## Ga3AlAs2PSb (Pm)
PET-OMat-S (machine-learned potential) results
bulk modulus: 60 GPa

## B1 RbH, neutral V_Rb center, 32-atom cell, H-rich
MACE-MPA-0 (machine-learned potential) results
defect formation energy: 0.74 eV

## GaAlSb2 (R3m), Cd substituting for Al, under +2.4% of biaxial strain in the (0001) plane ({111} on the underlying cubic axes), 1 in 7
DFT (PBEsol) results
lattice constant a: 4.448 Å
lattice constant c: 20.99 Å
mean distance from the doped site to its 4 nearest neighbours: 2.773 Å
change in volume per atom: -0.045 %

## hexagonal lanthanum tin iodide (La5Sn3I) (P6_3/mcm)
DFT (PBEsol) results
density of states within about 0.4 eV of the Fermi level: 0.867 states/eV per atom

## orthorhombic scandium nickel silicide (ScNiSi) (Pnma)
PET-OMat-S (machine-learned potential) results
volume: 14.9 Å³/atom
measured: volume 14.81 Å³/atom (diffraction)

## monoclinic Ga4In2PSb5 (Pm), Cd_In center (next to 4 Sb), 1 in 4
DFT (PBE) results
lattice constant a: 7.627 Å
lattice constant b: 4.363 Å
lattice constant c: 10.91 Å
mean distance from the doped site to its 4 nearest neighbours: 2.772 Å
change in volume per atom: -0.674 %

## tetragonal magnesium tantalum niobium oxide (MgTaNbO6) (P-42_1m)
HSE06 hybrid DFT results
calculated smallest direct gap: 3.877 eV

## rhombohedral yttrium scandium aluminum oxide (YScAl2O6) (R3)
DFT-LDA results
elastic constant C44: 91.18 GPa
highest zone-centre vibration of the computed cell: 735.3 cm⁻¹
energy of mixing from YAl3O6 and YSc3O6 in the R3 structure: 65.45 meV/atom
Poisson's ratio (Hill average): 0.294
longitudinal speed of sound in a polycrystal: 8.393 km/s
transverse speed of sound in a polycrystal: 4.535 km/s

## Hf4TiSnS12 (P-1)
r2SCAN+D3(BJ) results
volume: 21.9 Å³/atom

## trigonal Al3AsSb2 (P3m1), (11-20) face, 10.6 Å film
PBE+D3(BJ) results
electron affinity: 4.40 eV

## rhombohedral In8PAs7 (R3), neutral As_In center (site 1 of 4), 32-atom cell, from the pure elements
DFT (PBE) results
defect formation energy: 0.95 eV

## TiIn (P4/mmm), (110) surface, 8.4 Å film
DFT (PBE) results
work function: 4.06 eV